Calculated properties

Compound & Space group & Case & Functional & Remark & Result & lab value \\
\hline
BiNb7B8O32 & I-42m, #121 & - & r2SCANh & - & theoretical band gap including spin-orbit coupling 3.29 eV; mass per unit volume 5.65 g cm⁻³; energy relative to the most stable decomposition products 32 meV atom⁻¹ & - \\
4H-ZnSe & - & - & r2SCAN+rVV10 & - & incompressibility 68 GPa & ZnSe (zincblende, F-43m): bulk modulus = 62.4 GPa \\
TiO2-B & - & - & r2SCAN+rVV10 & - & average volume per atom 11.8 Å³ per atom & TiO2 (P42/mnm): volume = 10.41 Å³/atom (diffraction) \\
Cu2Al2Te3Se & C2, #5 & - & HSE & - & average volume per atom 26.1 Å³ per atom & - \\
AlZr3GeSiTe3 & Pmn21, #31 & - & r2SCAN+rVV10 & - & incompressibility 93 GPa & - \\
La2CeNiO6 & P4/mmm & - & r2SCAN+U & - & modulus of elasticity in shear 68 GPa; E 177 GPa & - \\
Ga2S3 & Imm2, #44 & - & r2SCAN+rVV10 & - & theoretical band gap 2.07 eV & Ga2S3 (Cc): band gap = 3.4 eV \\
Cd3SnTe5 & P1, #1 & - & r2SCAN+rVV10 & - & net magnetization 0.00 μ_B/atom & - \\
EuIn15Te7Se16I & P1, #1 & - & r2SCAN+rVV10 & the magnetic order is undecided & maximum local magnetic moment 6.85 μB; saturation magnetization 0.06 T; energy gain of the FM state over the most stable alternative spin configuration 0.0 meV per magnetic atom & - \\
Ta3Ru2Hg2 & I4/mmm & (001) surface & r²SCAN & - & work function 4.12 eV & - \\
CsNaSr2Ru6As6 & P4mm, #99 & - & r2SCAN+rVV10 & - & modulus of elasticity in shear 21 GPa; E 53 GPa & - \\
ZnCN2 & I-42d & (110) surface & r²SCAN & - & IP 6.31 eV & - \\